At the PET-MAD-S 1.6 (machine-learned potential) level, triclinic LiC2HO2 (P-1) (-1.5% uniaxial deformation along [100]) shows a volume per atom of 10 Å^3/atom. In the lab, unstrained LiC2HO2 (P-1) shows a volume of 9.79 Å³/atom (120 K, diffraction).
At the GGA-PBEsol level, rhombohedral Y2GeS (R-3m) shows a volume per atom of 23 Å^3/atom.